PBEsol gives Mg2Si (space group Fm-3m) a longitudinal speed of sound in a polycrystal of 7.666 km/s, a transverse speed of sound in a polycrystal of 4.796 km/s and an elastic Debye temperature of 569.3 K. When Mg2Si (Fm-3m) is measured, the Debye temperature is 450 K.
TASK gives SnS2 (space group R-3m) (3 GPa) a hole mass (harmonic mean over directions) of 0.596 m_e.
PBEsol+D3(BJ) predicts that In4P2BiSb (space group Pmm2) (uniaxial [100] strain of -1%) has an energy relative to the unstrained cell of 0.598 meV/atom and a uniaxial stress, positive in tension of -0.683 GPa.
r²SCAN predicts that Bi2InO4F (space group C2/m) (-0.8% biaxial strain in the (001) plane) has a lattice constant a of 10.55 Å, a lattice constant b of 3.399 Å, a lattice constant c of 6.818 Å, a density of 9.172 g/cm³, a mean distance to the nearest neighbour of 2.267 Å and a shortest distance from O to its first shell of neighbours of 2.204 Å.
HSE06 gives TiPd2O6 (space group P-31m) (using the ZrPd2O6 cell parameters) a bulk modulus of 159 GPa.
PBEsol gives V2ReS3Se3 (space group Cm) (remark: doubtful: it includes the strain energy of another functional's geometry) an energy of formation of -0.79 eV/atom.
r²SCAN predicts that La3YLu2O9 (space group P3m1) ((10-10)-plane biaxial strain: -1%) has a lattice constant c of 17.64 Å, a density of 7.571 g/cm³, a mean distance to the nearest neighbour of 2.309 Å, a shortest distance from Lu to its first shell of neighbours of 2.162 Å, a longest distance from Lu to its first shell of neighbours of 2.239 Å and a strain normal to the (10-10) plane of 1.512 %.
r²SCAN predicts that Sc4ZrAg (space group P4/mmm) ((001)-plane biaxial strain: +2.4%, cell clamped out of plane) has a density of states within about 0.2 eV of the Fermi level of 1.405 states/eV per atom, an energy relative to the unstrained cell of 11.07 meV/atom and a mean in-plane stress, positive in tension of 3.055 GPa.
PBEsol gives MnFe4Al3 (space group P4/mmm) a shear modulus (Hill average) of 118.5 GPa, a Young's modulus (Hill average) of 298.9 GPa, an elastic constant C11 of 319.4 GPa, an elastic constant C12 of 164.4 GPa, an elastic constant C13 of 155.4 GPa and an elastic constant C33 of 290.4 GPa.
PBE gives YCoNi2 (space group R3m) a lattice constant a of 4.946 Å and a lattice constant c of 48.80 Å.
LDA gives Mg2Pt4AlGa3 (space group Fmm2) a calculated band gap of 0.00 eV.
PBEsol gives BaSr2MgTe4 (space group P-1) a volume of 35.0 Å³/atom.
r²SCAN gives Ba3SrAu2O (space group C2/m) (uniaxial [010] strain of -0.5%) a volume of 32.0 Å³/atom.
mBJ gives IrAsTe (space group Pca21) (-2.25% [010] uniaxial strain, lateral dimensions fixed) a mean electron mass of 0.74 m_e.
r²SCAN predicts that AgYTe2 (space group I-42d) has an energy of formation of -0.91 eV/atom.
PBEsol gives AgYF4 (space group P4/mmm) (remark: without LO-TO splitting) a top optical phonon of 416 cm-1.
r2SCAN+rVV10 predicts that C16H4Cl4N4 (space group P-1) (+0.5% biaxial strain in the (001) plane) has a calculated band gap of 1.70 eV.
PBEsol predicts that PuRu (space group Pm-3m) (uniaxial [110] strain of +2.4%) (remark: doubtful) has a volume of 18.3 Å³/atom. Measurements on unstrained PuRu (Pm-3m) find a volume of 19.03 Å³/atom (diffraction).
HSE06+D3 gives C7H8N4S (space group P21) (-3% biaxial strain in the (001) plane) a lattice constant a of 4.280 Å, a lattice constant b of 5.153 Å, a lattice constant c of 17.73 Å, a density of 1.534 g/cm³, a mean distance to the nearest neighbour of 1.187 Å and a shortest distance from H to its first shell of neighbours of 1.024 Å.
optB86b-vdW predicts that Xe (space group Im-3m) (2 GPa) has a mean electron mass of 0.32 m_e.
PBEsol predicts that Ba2CdSeO6 (space group Fm-3m) has a lowest optical phonon at the zone centre (negative if imaginary) of 40.84 cm⁻¹.
PBEsol predicts that Nb2Co3Cu (space group R-3m) ((10-10)-plane biaxial strain: +1%) has a density of states within about 0.2 eV of the Fermi level of 1.398 states/eV per atom, an energy relative to the unstrained cell of 3.417 meV/atom and a mean in-plane stress, positive in tension of 4.290 GPa.
optB88-vdW predicts that Ta3Cr2 (space group I4/mmm) (remark: doubtful: it includes the strain energy of another functional's geometry) has an energy of formation of -0.02 eV/atom.
PBEsol+DMFT gives CuClI (space group P1) (P1-type order, 62% pairs of dissimilar atoms) a largest lasting moment of a d shell in the paramagnet of 0.010 μB, a largest instantaneous moment of a d shell of 0.313 μB and a mass enhancement of the quasiparticles of 1.002.
HSE06 predicts that NaGaSb (space group C2/m) (using the NaGaAs cell parameters) has a calculated smallest direct gap of 0.969 eV.
SCAN+rVV10 gives C56H62Si2 (space group P-1) a calculated smallest direct gap of 1.419 eV.
r²SCAN gives Ta3W3Ti2 (space group Immm) (12 GPa) a lattice constant a of 3.181 Å, a lattice constant b of 4.461 Å, a lattice constant c of 18.02 Å, a density of 15.45 g/cm³, a mean distance to the nearest neighbour of 2.691 Å and a shortest distance from Ti to its first shell of neighbours of 2.643 Å.
r²SCAN gives Sc3RuGa3Ge2 (space group P-62m) a volume of 17.4 Å³/atom.
LDA gives MgTi2Pt9 (space group P4/mmm) (remark: doubtful: it includes the strain energy of another functional's geometry) an energy of formation of -0.85 eV/atom.
LDA predicts that InAlB2N4 (space group P3m1) has a mean electron mass of 0.42 m_e.
r²SCAN gives alpha-V2O5 (space group Pmmn) a calculated smallest direct gap of 2.320 eV. Experimentally, it has a smallest direct gap of 2.3 eV (powder, diffuse reflectance).
DD-RSH-CAM predicts that F (space group R-3m) (2 GPa) has a calculated band gap of 12.98 eV.